Calculated properties

- Mn2SbBi [P-6m2]: PBEsol electronic density of states near the Fermi level (within about 0.2 eV) 0.545 states/eV per atom, mean Fermi velocity ⟨vF⟩ 5.045 10⁵ m/s, spin polarization near the Fermi level -1.31 %, max. atomic spin moment ms 3.393 μ_B
- Sc3InN4 [No. 123], uniaxial ε_[100] = +2%, ε⊥ = 0: PBEsol ΔE vs. the undeformed cell 5.444 meV/atom, σ (uniaxial, tension positive) 7.694 GPa
- SiSn [No. 221]: PBE (remark: doubtful) electronic density of states near the Fermi level (within about 0.2 eV) 0.551 states/eV per atom
- Na2PdC2 [No. 164]: SevenNet-0 (machine-learned potential) V/N 18.4 Å³ per atom
- CuPt-ordered InGaSb2, (0001) plane strained biaxially by +2%, remaining dimensions unchanged: PET-OMat-S (machine-learned potential) ΔE vs. the undeformed cell 7.642 meV/atom, mean in-plane stress (negative in compression) 1.725 GPa
- Ag2NiSn [No. 225]: PBE electronic density of states near the Fermi level (within about 0.2 eV) 0.492 states/eV per atom, mean Fermi velocity ⟨vF⟩ 6.626 10⁵ m/s
- GeO2 [P-3m1]: PBE+D3(BJ) formation energy from the elements -1.55 eV/atom [expt.: GeO2 (phase not stated): formation enthalpy = -554.8 kJ/mol (298 K)]
- MgPbS2 [No. 160]: PBEsol formation energy from the elements -0.81 eV/atom
- Hf2Zr3Ti3Si8 [Pmm2]: PBEsol V/N 16.4 Å³ per atom
- AlB3As4 [No. 215]: GFN1-xTB (tight binding) V/N 15.1 Å³ per atom
- 3R-GaSe, ε_biax = -2% in the (0001) plane: PBEsol calculated smallest direct gap 1.157 eV [expt.: unstrained GaSe (R3m): band gap = 2.0 eV]
- Ba2SrTi3O9 [No. 65], uniaxial ε_[010] = -3.6%, ε⊥ = 0: PBE mean nearest-neighbour distance 2.112 Å, minimum first-shell distance around Ba 2.725 Å, longest Ba bond length in the first coordination shell 2.826 Å